Calculated properties

Formula & Space group & System & Functional & Remark & Result & experimental value \\
\hline
LuAu2Si2 & I4/mmm & - & PBEsol & - & density 11.75 g/cm³; ⟨d$_{NN}$⟩ 2.543 Å; a 4.179 Å; c lattice constant 10.12 Å; average Lu-site bond length (16 nearest neighbors) 3.223 Å & - \\
CuCaTeF & P4/nmm, tetragonal & -0.75% biaxial strain in the (001) plane & r²SCAN & - & V/N 18.7 Å3/atom & - \\
CsSr$_2$NaCl$_6$ & R3, rhombohedral & - & PBEsol & - & wavenumber of the lowest-lying optical phonon at the Brillouin zone centre (negative if imaginary) 37.31 cm⁻¹; direction-averaged optical dielectric constant 2.612; direction-averaged n(0) 1.616; optical anisotropy Δn (n$_e$ − n$_o$) -0.007 & - \\
Ca2PtP & Amm2 & - & PET-OMat-S (machine-learned potential) & without LO-TO splitting & maximum zone-center phonon frequency (no LO-TO splitting) 287 cm⁻¹ & - \\
PbZr$_2$AsTe$_2$ & P$\bar{4}$m2, tetragonal & - & vdW-DF-cx & - & calculated energy gap 0.00 eV & - \\
HgBaF$_4$ & P4/mmm, tetragonal & - & r²SCAN & - & calculated min. direct gap 2.909 eV & - \\
Al$_4$Fe$_5$Si & P4/mmm, tetragonal & -3% biaxial strain in the (110) plane & PBEsol & - & strain along the (110) plane normal 1.760 % & - \\
CuKSe & P6$_3$/mmc, hexagonal & - & HSE06 & - & calculated energy gap 1.32 eV & - \\
In$_3$AgLa & I4mm, tetragonal & - & r²SCAN & - & V/N 25.6 Å3/atom & - \\
Ba2SrCaO4 & P2/m & - & PBEsol & - & calculated energy gap 2.26 eV & - \\
Rb2HfCl2I4 & C2/m & - & vdW-DF-cx & doubtful & CBM effective mass 1.29 mₑ & - \\
ZnAg$_2$SiO$_4$ & Pc, monoclinic & -3% biaxial strain in the (001) plane & PBEsol & without LO-TO splitting & maximum zone-center phonon frequency (no LO-TO splitting) 915 cm⁻¹ & - \\
HgAg$_2$SiSe$_2$Te$_2$ & Fmm2, orthorhombic & - & HISS & - & calculated energy gap 0.94 eV & - \\
Ti$_5$Si & Cmmm, orthorhombic & - & PBEsol & doubtful: it relaxed to a cell whose proportions differ from the given one's by over 8% & enthalpy of formation -0.31 eV/atom & - \\
Zr$_4$HfS$_3$Se$_7$ & P3m1, trigonal & - & LDA & - & calculated min. direct gap 0.685 eV & - \\
α-cristobalite SiO$_2$ & P4$_1$2$_1$2, tetragonal & +1% biaxial strain in the (110) plane & r²SCAN & - & calculated min. direct gap 6.303 eV & unstrained SiO2 (P42/mnm): optical gap = 8.75 eV (single crystal, 290 K, optical absorption threshold) \\